Calculated properties

Rh4AuMg3 (I41/amd) by DFT-r2SCAN -> mean atomic volume 14.9 A^3/atom
RuCo2GeSi2 (Amm2), -1% [001] uniaxial strain by DFT-r2SCAN -> mean atomic volume 11.7 A^3/atom
silica (I41/amd) by DFT-r2SCAN -> mean atomic volume 8.5 A^3/atom [measured: SiO2 (P3121): volume 12.58 Å³/atom (diffraction)]
V6CrGe (Pm-3), at 6 GPa by PET-OMat-S (machine-learned potential) -> mean atomic volume 12.9 A^3/atom
ordered Hf0.5Zr0.5Ni2 (P-3m1) by DFT-HSE06 -> mean atomic volume 13.6 A^3/atom
ordered HgSe0.8Te0.2 (Immm) by PET-OMat-S (machine-learned potential) -> mean atomic volume 25.4 A^3/atom
Na2BeGeSb2 (P3m1) by DFT-r2SCAN -> mean atomic volume 25.8 A^3/atom
BaLa2FeS5 (I4/mcm), nonmagnetic calculation by DFT-HSE06 -> mean atomic volume 23.6 A^3/atom
Cs2PdF3I (Amm2) by SevenNet-l3i5 (machine-learned potential) -> mean atomic volume 29.0 A^3/atom
Ca2CoZnO2S2 (P3m1) by WC -> mean atomic volume 16.5 A^3/atom
ordered SnS0.5Se1.5 (P3m1) by DFT (LDA) -> mean atomic volume 22.7 A^3/atom
Ta3NbW2Cu2 (Pmm2) by HSE12s -> mean atomic volume 16.0 A^3/atom
Mg4Ta2O9 (P-3c1), ordered, space group P-3c1, 17% unlike pairs by DFT-PBEsol -> mean atomic volume 11.5 A^3/atom [measured: Mg4Ta2O9 (P-3c1): volume 10.82 Å³/atom (diffraction)]
Li2Ta2SeTe3 (P3m1), 1 GPa by r2SCAN0 -> mean atomic volume 20.7 A^3/atom
C6H6BIO2 (P-1) by rVV10 -> mean atomic volume 11.7 A^3/atom [measured: volume 12.37 Å³/atom (193 K, diffraction)]
Ta2Pd2GeSi (Pmc21) by DFT-PBEsol -> mean atomic volume 15.1 A^3/atom